Calculated properties

r²SCAN+rVV10 predicts that gallium vanadium selenide (Ga2VSe4) (P-3m1) has an atomic volume of 23.4 Å3/atom. DFT (PBE) gives KBiHf2O6 (Pmn21) an atomic volume of 14.4 Å3/atom. DFT (r2SCAN) predicts that Ti4TcSi2B (Ima2) has an atomic volume of 13.9 Å3/atom. DFT (PBE) predicts that chromium selenide bromide (F-43m) has an atomic volume of 24.6 Å3/atom. DFT (r2SCAN) gives Yb2PdGe6 (Amm2) an atomic volume of 20.1 Å3/atom. When Yb2PdGe6 (Cmce) is measured, the volume is 19.70 Å³/atom (293 K, diffraction). r²SCAN+rVV10 predicts that HP-bismuth trioxide has an atomic volume of 15.5 Å3/atom. In the lab, Bi2O3 (P-421c) shows a volume of 16.88 Å³/atom (diffraction). DFT (r2SCAN) gives intermetallic V2FeOs (Fm-3m) an atomic volume of 13.0 Å3/atom. DFT (PBE) gives TlIn3Cl4 (Pm-3m) an atomic volume of 34.1 Å3/atom. DFT (r2SCAN) gives intermetallic Na12BaSr4 (P-6m2) an atomic volume of 44.6 Å3/atom. r²SCAN+U gives rubidium titanium ruthenium oxide (Rb4TiRuO6) (Amm2) an atomic volume of 17.8 Å3/atom. DFT (r2SCAN) predicts that ordered Mg0.5Cd0.5SeO3 (P2_1/c) has an atomic volume of 12.4 Å3/atom. DFT (PBE) predicts that ytterbium iridium boride (YbIr3B2) (P6/mmm) has an atomic volume of 13.5 Å3/atom. DFT (r2SCAN) predicts that EuMg(CO3)2 (R32) has an atomic volume of 11.5 Å3/atom. DFT (PBE) gives Cs3RbPdI2 (R-3m) an atomic volume of 65.1 Å3/atom. r²SCAN+U predicts that BeCo(SeO3)2 (P2_1) has an atomic volume of 11.8 Å3/atom. DFT (r2SCAN) gives scandium copper antimonide (Sc4CuSb4) (P-43m) an atomic volume of 23.8 Å3/atom. DFT (r2SCAN) predicts that SrRhO3 (Pnma) has an atomic volume of 12.1 Å3/atom. r²SCAN+rVV10 gives hafnium zirconium platinum antimonide (Hf3Zr2PtSb3) (P6_3/mcm) an atomic volume of 20.7 Å3/atom. DFT (r2SCAN) predicts that scandium molybdenum fluoride (ScMoF6) (Fm-3m) has an atomic volume of 16.7 Å3/atom. DFT (r2SCAN) predicts that Ho2Pd3Sb2 (P-4m2) has an atomic volume of 21.0 Å3/atom. r²SCAN+rVV10 predicts that Ba2BeSe2F2 (Ibam) has an atomic volume of 22.0 Å3/atom. r²SCAN+U predicts that lanthanum cobalt oxide (C2/c) has an atomic volume of 11.9 Å3/atom. In the lab, it shows a volume of 11.11 Å³/atom (diffraction). DFT (r2SCAN) gives beryllium titanium nitride (Be3Ti3N5) (R3m) an atomic volume of 8.3 Å3/atom. r²SCAN+U predicts that sodium iron titanium oxide (Na3Fe3TiO8) (P2/m) has an atomic volume of 11.3 Å3/atom.